First-principles data

Calculations on the (100) surface of Li3PS2Se2 (space group P-421m) (15.4 Å film) with DFT (r2SCAN) yield an ionization potential of 6.20 eV.
With DFT (PBEsol), we obtain for monoclinic IrPtSi2 (space group P2_1/m, #11) a lattice constant a of 5.420 Å, a lattice constant b of 3.550 Å, a lattice constant c of 6.034 Å, a density of 12.69 g/cm³, a mean distance to the nearest neighbour of 2.408 Å and a β of the conventional cell of 90.60 °.
With DFT (PBEsol), we obtain for the (100) surface of CsCuO (space group Cmcm) (8.9 Å film) a surface energy of 0.24 J/m2.
With DFT (PBEsol), we obtain for PbFCl-type SrFBr(100) surface (4.2 Å film) an ionization potential of 7.07 eV.
Measurements on InSe (P63/mmc) find a band gap of 1.34 eV (as the energy of the lowest free exciton, at 17 K, by optical absorption, on a single crystal). Calculations on beta-InSe (space group P6_3/mmc, #194) with HSE06@PBE yield a calculated smallest direct gap of 0.983 eV.
With DFT (PBEsol), we obtain for the neutral Sn self-interstitial in hexagonal RbSn2AsBr2 (space group P-6m2, #187) (24-atom cell, from the pure elements) (remark: doubtful) a formation energy of 0.70 eV.
With revPBE, we obtain for 2H-LiNbS2 (space group P6_3/mmc, #194) (remark: doubtful: it includes the strain energy of another functional's geometry) a formation energy of -1.24 eV/atom.
Calculations on cubic Co3Ag (space group Pm-3m, #221) with DFT (PBEsol) yield a magnetic moment of 1.30 μB/atom.